First-principles data

Within HSE06, BMnSi (P2_1/m) is found to have a formation energy of 0.21 eV per atom. Pd2PtSe3Te3 (P3m1) was studied in MACE-MPA-0 (machine-learned potential), where its bulk modulus equals 51 GPa. Within TPSS, SSe2Zn3 (P3m1) is found to have an electron effective mass of 0.13 electron masses. B2CaO4 (Cccm) was studied in MS-PBEl, where its volume equals 10.0 Å³ per atom. When B2CaO4 (Pccn) is measured, the volume is 10.35 Å³/atom (diffraction). Within BEEF-vdW, Al3Fe5 (Cmmm) (uniaxially strained by +1.5% along [001]) is found to have a magnetic moment of 0.96 μB per atom. C2N2Se2Sn (P-1) was studied in LDA (remark: doubtful: it includes the strain energy of another functional's geometry), where its formation energy equals 0.35 eV per atom. Within r²SCAN, AlNO8Sc4Si (P2_1/c) (remark: without LO-TO splitting) is found to have a highest zone-center phonon of 1059 cm⁻¹. CoMoTiW (Imm2) was studied in r²SCAN, where its volume equals 14.8 Å³ per atom. I4Li2Mg (Cmmm) was studied in PBEsol+D3(BJ) (remark: doubtful: it includes the strain energy of another functional's geometry), where its formation energy equals -1.51 eV per atom. AgEu (Pnma) was studied in PBEsol, where its magnetic moment equals 3.60 μB per atom. Within HSE06, KMgCl3 (Pm-3m) is found to have a volume of 24.8 Å³ per atom. AuMnS2 (P2/c) was studied in r²SCAN (remark: doubtful: it relaxed to a cell whose proportions differ from the given one's by over 8%), where its formation energy equals -0.60 eV per atom. Within GFN1-xTB (tight binding), C6Si5Sn (P-4m2) is found to have an elastic constant C13 of 135.1 GPa, an elastic constant C33 of 302.8 GPa, an elastic constant C44 of 147.0 GPa, a Poisson's ratio (Hill average) of 0.243, a Vickers hardness (empirical estimate) of 18.52 GPa and a longitudinal speed of sound in a polycrystal of 9.555 km/s. Within PBEsol+SOC, Co9CrSc2 (P4/mmm) (remark: doubtful) is found to have a density of states within about 0.4 eV of the Fermi level of 1.310 states/eV per atom, a largest spin moment on one atom of 1.290 μB and a largest orbital moment on one atom, in size of 0.086 μB. Cl12MoRb2W (R-3m) (under biaxial strain of +4.5% in the (0001) plane, other dimensions fixed) was studied in r²SCAN (remark: doubtful: the average over energy may be far from the value at the Fermi level itself, and can even change the other way), where its density of states within about 0.4 eV of the Fermi level equals 0.464 states/eV per atom. Within PBEsol+SOC, SeTi3 (Cmcm) is found to have a density of states within about 0.2 eV of the Fermi level of 0.823 states/eV per atom. Within HSE06, AlIn3N6Sc2 (P3m1) ((0001) biaxial strain, ε = +2.4%) is found to have a calculated band gap of 2.28 eV. Co3Mn (P-6m2) (using the WCo3 cell parameters) was studied in r2SCAN+SOC, where its magnetic moment equals 2.22 μB per atom. Experiment gives unstrained Co0.75Mn0.25 (alloy, Fm-3m) a saturation moment per atom of 0.5 μB (magnetisation). BaK2MnO8V2 (P-3m1) ((11-20) biaxial strain, ε = +2%) was studied in AM05+U, where its largest spin moment on one atom equals 4.593 μB. Within r²SCAN, FeNi2Rh5 (I4/mmm) is found to have a magnetic moment of 0.89 μB per atom. Mg2Ni (Fm-3m) was studied in PBEsol, where its volume equals 18.7 Å³ per atom. In experiments on Mg2Ni (P6222), the volume is 17.25 Å³/atom (diffraction). Within N12-SX, CSiTiW (R3m) is found to have a density of states within about 0.2 eV of the Fermi level of 0.566 states/eV per atom and a mean Fermi velocity of 4.790 10⁵ m/s. Within optB88-vdW, Mo2Se3Te5W2 (P3m1) (remark: doubtful: it includes the strain energy of another functional's geometry) is found to have a formation energy of -0.22 eV per atom. Te (P3_121) (uniaxially strained by +2.4% along [0001]) was studied in PBEsol (remark: doubtful: it relaxed to a cell whose proportions differ from the given one's by over 8%), where its calculated band gap equals 0.00 eV. Experiment gives unstrained Te (P3221) a band gap of 0.33 eV. Within AM05, MoPd4Ti (C2/m) is found to have a density of states within about 0.2 eV of the Fermi level of 0.697 states/eV per atom. Ga2Hf5O2Zr (Amm2) was studied in r²SCAN, where its formation energy equals -1.39 eV per atom. Within PBEsol, güggenite (Cu2MgO3) (+1.5% shear deformation between [100] and [001]) is found to have a density of states within about 0.4 eV of the Fermi level of 0.359 states/eV per atom, an energy relative to the unstrained cell of 0.370 meV/atom and a shear stress of 0.807 GPa. Within PBEsol, Fe2Pt3Pd7 (C2/m) is found to have a density of states within about 0.4 eV of the Fermi level of 1.039 states/eV per atom, a spin polarisation near the Fermi level of -22.74 %, a shear modulus (Hill average) of 79.12 GPa, a Young's modulus (Hill average) of 212.2 GPa, a largest spin moment on one atom of 3.306 μB and a Poisson's ratio (Hill average) of 0.341. C4H8N10O8 (P-1) ((010) biaxial strain, ε = +0.8%) was studied in r2SCAN+D3(BJ), where its longest distance from C to its first shell of neighbours equals 1.444 Å and its strain normal to the (010) plane equals -0.709 %. Sr2TeCl2 (R-3m) (on the lattice of Sr2TeBr2) was studied in vdW-DF-cx, where its shear modulus (Hill average) equals 10.15 GPa, its Young's modulus (Hill average) equals 25.29 GPa, its elastic constant C11 equals 49.01 GPa, its elastic constant C12 equals 13.69 GPa and its elastic constant C13 equals 8.55 GPa. Within vdW-DF2, AuInNi8Sn2 (P3m1) (under 16 GPa) is found to have a volume of 13.7 Å³ per atom. Within PBEsol, CrN4NbZr2 (I-4m2) (alternating spin-up and spin-down (101) planes) is found to have a magnetic moment of 0.00 μB per atom.